Computed values

Q: What does GGA-PBE give for HfSi3O8 (C2)?
A: The density ρ is 2.949 g/cm³, the mean nearest-neighbour distance is 1.653 angstrom, the lattice parameter a is 7.545 angstrom, the lattice parameter b is 7.673 angstrom, the c is 7.601 angstrom and the angle between the a and c axes of the conventional cell is 90.00 deg.

Q: What does LDA give for TiMoN (P3m1)?
A: The calculated band gap Eg is 0.00 eV.

Task: estimate the PBE+D3(BJ) result for hexagonal InGaTe2 (P-6m2).
Answer: density ρ 5.647 g/cm³, mean nearest-neighbour distance 2.694 angstrom, lattice parameter a 4.200 angstrom, c 16.93 angstrom and mean distance d_avg of the 3 nearest atoms from the Te site 2.774 angstrom

Task: estimate the HSE06@PBE result for trigonal In4AlBN6 (P3m1) (at 16 GPa).
Answer: calculated band gap Eg 1.21 eV

Q: What does GGA-PBE give for triclinic Sc2AlIn3N6 (P1) (-0.75% biaxial strain in the (010) plane)?
A: The strain energy is 1.105 meV atom⁻¹ and the half-trace of the in-plane stress tensor (compression negative) is -1.511 GPa.

Task: estimate the r²SCAN result for a sheet of Ta3SnS8 (on the lattice of Ti3SnS8) (remark: doubtful).
Answer: N(E) within ~0.2 eV of EF 0.497 states/eV per atom

Q: What does GGA-PBE give for orthorhombic Ti2SiGe (Pmmm) (-2.4% biaxial strain in the (100) plane)?
A: The calculated band gap Eg is 0.00 eV.

Q: What does GGA-PBEsol give for rhombohedral In2AlGaO6 (R3) (at 12 GPa) (remark: doubtful)?
A: The directionally averaged hole effective mass (harmonic mean) is 1.642 m_0.

Task: estimate the PBE+D3(BJ) result for monoclinic Mo2SSe3 (P2/m) (+4.5% shear strain between [010] and [001]).
Answer: strain energy 2.601 meV atom⁻¹ and shear stress τ 0.908 GPa

Q: What does LDA give for tetragonal CaNbO2S (P4/mmm)?
A: The density ρ is 4.312 g/cm³, the mean nearest-neighbour distance is 2.228 angstrom, the lattice parameter a is 3.938 angstrom, the c is 4.892 angstrom and the mean distance d_avg of the 12 nearest atoms from the Ca site is 3.022 angstrom.

Task: estimate the MS2 result for cubic TiGeO4 (F-43m) (remark: doubtful).
Answer: directionally averaged hole effective mass (harmonic mean) 2.323 m_0

Q: What does GGA-PBEsol give for rhombohedral GaAlO3 (R32) (+1.5% biaxial strain in the (0001) plane)?
A: The lowest optical phonon frequency at Γ (imaginary shown as negative) is 183.6 1/cm, the mean clamped-ion dielectric constant is 3.842, the n∞ (orientational average) is 1.960 and the birefringence (ne − no) is -0.042.

Q: What does GGA-PBE give for quartz (SiO2) (P3121) (-1.5% biaxial strain in the (0001) plane) (remark: without LO-TO splitting)?
A: The highest phonon wavenumber at q = 0 (without LO–TO splitting) is 1125 1/cm.
As measured, unstrained SiO2 (P3221) has a highest zone-centre phonon of 1157 cm⁻¹ (1.5 K, infrared reflectivity fit).

Q: What does optB88-vdW give for hexagonal Zn3TlPAs2 (P-6m2) (-0.5% biaxial strain in the (0001) plane)?
A: The N(E) within ~0.2 eV of EF is 0.441 states/eV per atom, the strain energy is -0.081 meV atom⁻¹ and the half-trace of the in-plane stress tensor (compression negative) is -0.589 GPa.

Q: What does r²SCAN give for KAgO (R3m)?
A: The heat of formation is -0.54 eV/atom.

Q: What does MS2 give for cubic TiN (Fm-3m) (at 9 GPa)?
A: The cell volume per atom is 9.2 Å³/atom.
Experimentally, TiN (Fm-3m) at ambient pressure has a volume of 9.49 Å³/atom (diffraction).